With RPBE, we obtain for the (010) facet of TiWMnCo₃Ge₃ [Pmn2₁] a ΔE_N (RPBE) of -0.01 eV.

Measurements on LiF (Fm-3m) find a cohesive energy of 204 kcal/mol (six-coordinate structure). Measurements on LiF (rock-salt, Fm-3m) find a density of 2.6 g/cm³. Calculations on LiF [P63/mmc] with DFT (r2SCAN) yield a volumetric mass density of 2.31 g/cm³ and an atomisation energy per atom of 4.37 eV/atom.

Calculations on AsS₃ [P1] with r²SCAN+rVV10 yield a volumetric mass density of 2.73 g/cm³, a decomposition energy (negative if stable) of 54 meV per atom and an atomisation energy per atom of 3.13 eV/atom.

Calculations on Rb₇TlTe₄ [R-3m] with DFT (r2SCAN) yield a volumetric mass density of 3.57 g/cm³, a decomposition energy (negative if stable) of 25 meV per atom and an atomisation energy per atom of 2.45 eV/atom.

Calculations on the neutral N vacancy (V_N) in Ga₄As₃N [P-43m] (N-rich conditions) with DFT (r2SCAN) yield a defect formation enthalpy ΔHf of 1.85 eV.

Calculations on CsGa₄O(OH)₃F₈ [Cm] with hybrid DFT (HSE06) yield a calculated minimum direct band gap of 4.90 eV and a calculated band gap including spin-orbit coupling of 4.82 eV.

With DFT (r2SCAN), we obtain for the (001) facet of Pt₄Cu₂ZnAl [Cmmm] a surface formation energy of 1.98 J/m^2.

Calculations on the (01-11) facet of BaLa₂GeS₂ [P-3m1] with DFT (r2SCAN) yield a work function φ of 2.48 eV.

With r²SCAN+rVV10, we obtain for KNaAl₂Te₂S₂ [P-1] a V/N of 28.9 Å3/atom.

With DFT (r2SCAN), we obtain for YPt₂GaSi [P4/nmm] a volumetric mass density of 10.83 g/cm³, a decomposition energy (negative if stable) of -32 meV per atom, an atomisation energy per atom of 5.73 eV/atom and a DOS(EF) of 0.47 per eV per atom.

With DFT-PBEsol, we obtain for Hf₈BC₃N₄ [R-3m] a V/N of 12.0 Å3/atom.

Calculations on CuIr₇O₁₇ [P-1] with DFT (r2SCAN) yield a V/N of 10.5 Å3/atom.

With DFT (r2SCAN), we obtain for the (10-12) facet of CaAs₂O₆ [P6₃/mcm] an ionization potential of 7.46 eV.

Experiment gives InS (Pnnm) a volume of 23.29 Å³/atom (diffraction). Calculations on orthorhombic InS with DFT-PBEsol yield a V/N of 23.1 Å3/atom.

Calculations on Sr5BiCuTi5O18 [P3] with hybrid DFT (HSE06) yield a calculated energy gap of 2.09 eV.

With DFT (r2SCAN), we obtain for the (110) facet of MnGa₃Nb₁₁WO₃₆ [P1] a surface formation energy of 0.77 J/m^2.

With DFT (r2SCAN), we obtain for Hf₂TaN₃ [I4/mmm] a net magnetic moment μ of 0.00 Bohr magnetons per atom.

Calculations on Ni2Cu [Pmmn] with DFT (r2SCAN) yield a bulk modulus of 197 GPa.

Calculations on the (0001) facet of K₂Sc₄S₅ [P-3m1] with r²SCAN+rVV10 yield a work function φ of 3.15 eV.

Calculations on ScAsS [Pnma] with r²SCANh yield a V/N of 19.7 Å3/atom.

When FeAsO4 (P21/c) is measured, the formation enthalpy is -899 kJ/mol (298.15 K, calorimetry). Calculations on FeAsO₄ [P-1] with r²SCAN+U yield a ΔHf of -1.54 eV/atom.

Calculations on CuSbF₆ [R-3] with DFT (r2SCAN) yield a net magnetic moment μ of 0.00 Bohr magnetons per atom.

Calculations on ScInAl2O6 [P21/m] with DFT (r2SCAN) yield a ΔHf of -3.05 eV/atom.

With r²SCAN+rVV10, we obtain for β-Ba₂TiO₄ a calculated energy gap of 4.78 eV.